Calculated properties

Task: estimate the r2SCAN+rVV10 result for As3Ti4 (I-43d).
Answer: signed spin polarisation of the current (majority +, minority −) 0.00 %, rms group velocity of electrons at the Fermi energy 2.22 10⁵ m/s, min. plasma freq. over all directions 2.55 eV, ρλ 18.1 10⁻¹⁶ Ω m², ρ × λ (best axis) 18.1 10⁻¹⁶ Ω m² and resistivity × electron MFP, worst axis 18.1 10⁻¹⁶ Ω m²

Task: estimate the DFT (r2SCAN) result for AsS2Sc3 (Immm).
Answer: clean-limit London penetration depth (r2SCAN, with any spin-orbit correction) 44 nm, clean-limit coherence length (r2SCAN, with any SOC correction) 1039 nm, λ⟨ω²⟩ (r2SCAN, with any SOC correction) 242 meV² and logarithmically averaged phonon energy ħω_log 21.4 meV

Task: estimate the optB86b-vdW result for 2H-S2Ta.
Answer: E_f -1.13 eV atom⁻¹
In experiments on it, the formation enthalpy is -354 kJ/mol (powder, Kubaschewski's thermochemical tables).

Task: estimate the r2SCAN+U result for Bi2NiO6Tc (C2/c).
Answer: elastic shear modulus 60 GPa and Young's modulus 156 GPa

Task: estimate the hybrid DFT (HSE06) result for ClMoO4Tb (C2/m).
Answer: volume 17.5 Å³ per atom

Q: What does DFT (r2SCAN) give for CsCl-type AgLa (Pm-3m)?
A: The magnetic moment per atom is 0.00 Bohr magnetons per atom.

Q: What does derived from displacements and Berry phases for the dielectric response (r2SCAN+U) give for NiO (Fm-3m)?
A: The average frequency ω_avg of the polar lattice vibrations is 390 1/cm.

Task: estimate the PBEsol, with HSE06's band energies result for BaCeN2 (P63/mmc).
Answer: relative contribution of acoustic phonons to the resistivity for conduction electrons, to the nearest 5 per cent 0.00 %, electron transport relaxation time τe 29 fs, electron mobility along the highest-mobility axis (full matrix elements) 100 cm²/(V s), magnitude of the thermoelectric power α for electron doping of 10¹⁸ cm⁻³ within that model 460 μV/K, conduction-band density-of-states mass from the HSE06 band structure 1.18 mₑ and relative contribution of acoustic modes to the resistivity of holes, to the nearest 5% 0.00 %

Task: estimate the r2SCAN+U+rVV10 result for Ba2S3 (I4_1md) (remark: without LO-TO splitting).
Answer: ω_max(Γ) 478 1/cm

Task: estimate the hybrid DFT (HSE06) result for chalcopyrite-type CuN2P.
Answer: magnetic moment per atom 0.00 Bohr magnetons per atom

Task: estimate the r2SCAN+U result for CrFO (Pmn2_1).
Answer: volume 10.5 Å³ per atom

Task: estimate the DFT (r2SCAN) result for the ordered Sn0.5Ge0.5 (111) surface (F-43m).
Answer: surface energy γ 1.02 J m-2